With r2SCAN+D3(BJ)+SOC, we obtain for a (110)-oriented MoRh₂Al surface in P4/mmm (6.0 Å thick) a surface energy γ of 3.09 J m-2.

With r2SCAN+rVV10, we obtain for a Cl dopant on a Te site in CaLaCuSe₂Te in Cmcm (1 out of 6) a ΔE_sub of -0.19 eV.

Calculations on a neutral Ba vacancy defect in Ba₂Ag₃In₄Ga in P4̄m2 (30 atoms/cell) with hybrid DFT (HSE06) yield an electronic density of states near the Fermi level (within about 0.4 eV) of 0.460 states/eV per atom.

Calculations on TiRuAl₂ in F4̄3m with hybrid DFT (HSE06) yield a calculated largest Eg near the Fermi energy of 0.885 eV and a calculated HOMO-LUMO energy gap ΔEHL of 0.885 eV.

With DFT (r2SCAN), we obtain for the (100) surface of NiPS in Pca21 (10.9 Å film) a calculated bandgap energy of 0.00 eV.

With DFT (r2SCAN), we obtain for a (112̄0)-oriented In₂CoNiSb₂ surface in R3m (4.3 Å thick) a mean nearest-neighbour distance of 2.572 Å, a geometric slab thickness excluding atomic radii of 2.457 Å and a minimum distance between any two atoms of 2.520 Å.

With DFT-LDA, we obtain for the (110) surface of Ni4Zn in I4/m (11.7 Å film) a net magnetic moment μ of 0.27 μ_B/atom.

As measured, undoped NiMoO4 (P2/c) has a band gap of 1.7 eV (polycrystal, 295 K, optical reflectance edge). With DFT (r2SCAN), we obtain for an Ir dopant on a Ni site in wolframite-type NiMoO₄ (1 out of 4) (remark: not the ground state) a calculated largest Eg near the Fermi energy of 0.402 eV and a calculated HOMO-LUMO energy gap ΔEHL of 0.000 eV.

With MACE-MPA-0 (machine-learned potential), we obtain for a neutral Nb-on-Zr antisite defect (next to 6 N) in Zr₄NbCN₄ in R3̄m (vs. pure elements, 30 atoms/cell) a formation energy of 1.44 eV.

Calculations on Ti2Nb4CN5 in P1 with DFT (r2SCAN) yield an electronic density of states near the Fermi level (within about 0.4 eV) of 0.418 states/eV per atom.

Calculations on a (001) film of Y5AuTe4 (about 9 Å thick (on the ordered crystal's own axes), with In for the outermost Y) with HISS (remark: doubtful: this k-mesh is coarse for a metal) yield a workfunction of 4.04 eV.

Calculations on Sb₃AsTe₃ in Pm with r2SCAN+D3(BJ) yield a calculated bandgap energy of 0.00 eV.

Calculations on Li₄Al₂GaBSe₈ in C2 with hybrid DFT (HSE06) yield a calculated density of 3.785 g cm⁻³, a mean nearest-neighbour distance of 2.321 Å, an a of 8.239 Å, a unit-cell parameter b of 10.23 Å, a c of 8.263 Å and a β angle of the conventional unit cell of 90.05 degrees.

Calculations on a (010)-oriented RbK₄F₅ surface in C2/m (7.6 Å thick) with hybrid DFT (HSE06) yield an ionization potential of 6.93 eV.

Calculations on LaScPd₂ in P4/mmm with r2SCAN+SOC yield an E_form of -0.82 eV per atom.

Calculations on a P dopant on a S site (site 4 of 4) in Pt₅S₄Se₃Te₃ in P1 (1 out of 8) with rVV10 yield a ΔE_sub of 0.50 eV.

Calculations on a Cl dopant on an O site in a sheet of NiO₂ (1 out of 24) with hybrid DFT (HSE06) (remark: doubtful: it includes the strain energy of another functional's geometry) yield a ΔE_sub of 0.65 eV.

With HSEsol, we obtain for Zr4RhCu3 in R-3m an electronic density of states near the Fermi level (within about 0.4 eV) of 0.638 states/eV per atom.

With DFT (r2SCAN), we obtain for Ru₃Ir₂NiAl₂ in P4/mmm an electronic density of states near the Fermi level (within about 0.2 eV) of 0.681 states/eV per atom.

Calculations on a (010)-oriented AuCuNi₃Sn₂ surface in Cm (3.9 Å thick) with DFT (r2SCAN) yield a workfunction of 4.56 eV.

With PBEsol+DMFT, we obtain for MnCo₃Ga₄ in P4/mmm a largest local d moment surviving at long times in the paramagnet of 2.387 μB and a highest instantaneous on-site magnetic moment of the d electrons of 2.861 μB.

Calculations on a (100)-oriented KAlTi₂O₆ surface in C2/c (8.4 Å thick) with hybrid DFT (HSE06) yield a calculated bandgap energy of 2.41 eV.

Calculations on a (001)-oriented YAl surface in Cmcm (8.8 Å thick) with DFT (r2SCAN) yield an electronic density of states near the Fermi level (within about 0.2 eV) of 0.682 states/eV per atom.

Calculations on a neutral Sb vacancy defect (next to 3 Al and 1 Ga) in Ga₄Al₃Sb₇ in R3 (vs. pure elements, 28 atoms/cell) with r2SCAN+rVV10 (remark: doubtful: it includes the strain energy of another functional's geometry) yield a formation energy of 3.86 eV.